Calculated properties

A neutral As-on-Li antisite in K2LiAs (Cmcm) (32-atom cell) was studied in r2SCAN, where its calculated max. energy gap near EF equals 0.564 eV and its calculated energy of the lowest unoccupied state relative to the highest occupied state equals 0.564 eV.
B substituting for Si (6-fold site) in BaSi4O9 (P-6c2) (1 in 8) was studied in PBEsol, where its calculated max. energy gap near EF equals 3.944 eV and its calculated energy of the lowest unoccupied state relative to the highest occupied state equals 0.167 eV.
A neutral antimony-site vacancy (V_Sb) (site 1 of 2) in BiSb2GaTe6 (P1) (supercell of 30 atoms) was studied in HSE06+D3(BJ), where its calculated max. energy gap near EF equals 0.669 eV and its calculated energy of the lowest unoccupied state relative to the highest occupied state equals 0.000 eV.
Within HISS, Na3Sr3La3OF17 (P1) (remark: doubtful) is found to have a calculated max. energy gap near EF of 5.240 eV.
A neutral indium-site vacancy (V_In) in InAl4N5 (Imm2) (supercell of 50 atoms) was studied in HSE06, where its calculated max. energy gap near EF equals 1.532 eV, its calculated energy of the lowest unoccupied state relative to the highest occupied state equals 1.396 eV, its total magnetic moment per cell equals 3 μ_B and its max. atomic spin moment ms equals 0.640 μ_B. In experiments on Al0.8In0.2N (alloy, P63mc), the band gap is 4.24 eV (film, along c, 300 K, spectroscopic ellipsometry).
Na2NiCrF7 (Imma) was studied in DD-RSH-CAM (remark: not the ground state), where its calculated max. energy gap near EF equals 10.80 eV, its calculated energy of the lowest unoccupied state relative to the highest occupied state equals 10.80 eV and its max. atomic spin moment ms equals 2.648 μ_B.
Within HSE06, Bi substituting for Sr in tetragonal SrTiO3 (I4/mcm) (1 in 8) is found to have a calculated max. energy gap near EF of 3.404 eV and a calculated energy of the lowest unoccupied state relative to the highest occupied state of 0.000 eV. Measurements on undoped SrTiO3 (perovskite, I4/mcm) find a band gap of 3.26 eV (single crystal, 3 K, optical absorption).
A neutral sulfur antisite on the tellurium site (S_Te) in MgZn5S5Te (P3m1) (supercell of 48 atoms) was studied in PBEsol, where its calculated max. energy gap near EF equals 0.652 eV and its calculated energy of the lowest unoccupied state relative to the highest occupied state equals 0.652 eV.
Within r2SCAN, Hg3Zn3Se2Te4 (Pmm2) is found to have a calculated max. energy gap near EF of 0.211 eV and a calculated energy of the lowest unoccupied state relative to the highest occupied state of 0.211 eV.
Within r2SCAN, carbon on the nitrogen site (C_N) (site 4 of 4) in ZnAl4GeN6 (Cm) (substitution level 1/18) is found to have a calculated max. energy gap near EF of 2.312 eV and a calculated energy of the lowest unoccupied state relative to the highest occupied state of 1.053 eV.
Within HSE06, tellurium on the germanium site (Te_Ge) in ilmenite-type ZnGeO3 (R-3) (substitution level 1/8) is found to have a calculated max. energy gap near EF of 2.481 eV and a calculated energy of the lowest unoccupied state relative to the highest occupied state of 2.481 eV.
Within HSE06, palladium on the zirconium site (Pd_Zr) in reidite (ZrSiO4) (substitution level 1/4) is found to have a calculated max. energy gap near EF of 2.834 eV and a calculated energy of the lowest unoccupied state relative to the highest occupied state of 2.576 eV. Experiment gives undoped ZrSiO4 (I41/amd) a band gap of 7.1 eV (estimate from synchrotron-excited luminescence spectra).
Within r2SCANh, a neutral indium antisite on the gallium site (In_Ga) in In3GaTeS3 (Pm) (supercell of 32 atoms) is found to have a calculated max. energy gap near EF of 1.872 eV and a calculated energy of the lowest unoccupied state relative to the highest occupied state of 1.872 eV.
Within HSE06, sulfur on the nitrogen site (S_N) in MnCN2 (R-3m) (substitution level 1/16) is found to have a calculated max. energy gap near EF of 2.584 eV and a calculated energy of the lowest unoccupied state relative to the highest occupied state of 0.000 eV. Experimentally, undoped MnCN2 (R-3m) has a band gap of 3.4 eV (powder, 295 K, N K-edge X-ray emission and absorption).
Within HSE06, YAgSeTe (Cmm2) is found to have a calculated max. energy gap near EF of 1.380 eV and a calculated energy of the lowest unoccupied state relative to the highest occupied state of 1.380 eV.
Tin on the aluminum site (Sn_Al) in SrAl2Se4 (Cccm) (substitution level 1/16) was studied in HSE06, where its calculated max. energy gap near EF equals 1.671 eV, its calculated energy of the lowest unoccupied state relative to the highest occupied state equals 0.853 eV, its total magnetic moment per cell equals 1 μ_B and its max. atomic spin moment ms equals 0.202 μ_B.